According to DFT-PBEsol, O5 Sn1 W1 [Cm] (+1.5% equibiaxial strain in (001), other strain components zero) has a computed minimum direct band gap of 2.150 eV.
Experiment gives unstrained Cu2ZnSnSe4 (I-4) a highest zone-centre phonon of 236 cm⁻¹ (powder, Raman). According to DFT-PBE, stannite-type Cu2ZnSnSe4 ((100) in-plane biaxial strain of +1%) (remark: without LO-TO splitting) has a highest optical phonon frequency at Γ of 211 cm^-1.
According to MACE-MPA-0 (machine-learned potential), Fe3NiN [Pm-3m] (+1.5% uniaxial strain along [110], other dimensions held) has an E(ε) − E(0) of 2.319 meV atom⁻¹ and a stress along the uniaxial loading direction (positive for tension) of 4.610 GPa.
At the SevenNet-l3i5 (machine-learned potential) level, Co1 Mo2 Ru3 [Cm] shows an average volume per atom of 14.1 Å^3/atom.
At the PET-OMat-S (machine-learned potential) level, Cu2 Mn1 Sn1 [Cmcm] ((100) in-plane biaxial strain of -0.75%) shows an E(ε) − E(0) of 0.759 meV atom⁻¹ and an avg. in-plane stress (+ = tension) of -1.103 GPa.
Experiment gives TaAl (phase not stated) a formation enthalpy of -0.416 eV/atom (298 K). According to LAK, TaAl [C2/m] (remark: doubtful: it includes the strain energy of another functional's geometry) has a formation energy per atom of -0.16 eV atom⁻¹.
Experimentally, Al3 Ga1 O6 (alloy, R-3c) has a band gap of 7.88 eV (film, XPS energy-loss onset). At the PBE0 level, Al3 Ga1 O6 [R3] shows a computed minimum direct band gap of 7.187 eV.
At the SevenNet-0 (machine-learned potential) level, Ba6SnPbO2 [Fm-3m] shows a Hill-averaged shear modulus G_H of 15.83 GPa, a Young's modulus (Voigt–Reuss–Hill average) of 42.22 GPa, an elastic constant C11 of 61.18 GPa, an elastic constant C12 of 32.72 GPa, an elastic constant C44 of 17.00 GPa and a ν_VRH of 0.333.
At the PW91 level, a sheet of Au1 In1 S2 (remark: doubtful) shows a density of states N(E) averaged over approximately E_F ± 0.2 eV of 0.125 states/eV per atom.
At the DFT-PBEsol level, Au1 In1 Pd6 [P4/mmm] shows a density of states N(E) averaged over approximately E_F ± 0.2 eV of 0.927 states/eV per atom.
According to SevenNet-0 (machine-learned potential), In3 Sn3 Sr1 Zr1 [P4mm] (remark: without LO-TO splitting) has a highest optical phonon frequency at Γ of 118 cm^-1.
At the HSEsol level, a sheet of Mo1 O6 W1 shows a computed energy band gap of 2.37 eV.
According to DFT-r2SCAN, Cd6 S1 Se1 Te4 [P3] ([1-100] axis strained by +2.4%, remaining dimensions unchanged) has a computed energy band gap of 0.78 eV.
At the DFT-PBE level, S1 Se1 Sn4 Te2 [C2/m] (in the unit cell of Ge4SSeTe2) shows a mean NN distance of 2.828 Å and a mean Sn-site bond distance (CN = 6) of 2.895 Å.
According to PET-OMat-S (machine-learned potential), Fe3 Mn1 Pd2 Pt2 [P4mm] has a K_0 of 155 GPa.
At the r²SCAN+rVV10 level, Pb2HfTiO6 [Amm2] (remark: doubtful) shows an orientationally averaged effective hole mass (harmonic average) of 0.605 m₀.
According to PBE+D3(BJ), Cd1 O2 Sn1 [P4mm] has a m_e* of 0.37 m₀.
At the DFT-PBE level, B-Nb2O5 [C2/c] (-1.5% uniaxial strain along [100], other dimensions held) (remark: doubtful) shows an orientationally averaged effective hole mass (harmonic average) of 3.152 m₀.
At the DFT-PBEsol level, Hf2Mo2CN [Cmmm] (+1% biaxial strain in the (010) plane) shows a longest Mo–X distance (X = first-shell neighbor) of 2.114 Å and an out-of-plane strain normal to (010) of -0.884 %.
At the vdW-DF-cx level, Hg2 S1 Te1 [R-3m] (in the unit cell of Pb2TeS) shows a computed energy band gap of 0.00 eV.
In the lab, unstrained MgCu2 (Fd-3m) shows a volume of 14.42 Å³/atom (diffraction). According to WC, MgCu2 [I4/mmm] (+3% uniaxial strain along [100]) has an average volume per atom of 13.7 Å^3/atom.
At the DFT-PBEsol level, Fe2 Mn1 Pt9 [P4/mmm] (in the unit cell of MnFe2Ni9) shows a net magnetization of 0.88 μ_B/atom.
According to GFN1-xTB (tight binding), hcp Cu ((0001) in-plane biaxial strain of -1.6%) has an E(ε) − E(0) of 2.744 meV atom⁻¹ and an avg. in-plane stress (+ = tension) of -2.023 GPa.
At the DFT-PBE level, MnFePd2 [I-4m2] shows a volumetric mass density of 9.371 g/cm³, a mean NN distance of 2.663 Å, a lattice parameter along the a axis of 3.766 Å and a mean Pd-site bond distance (CN = 12) of 2.729 Å.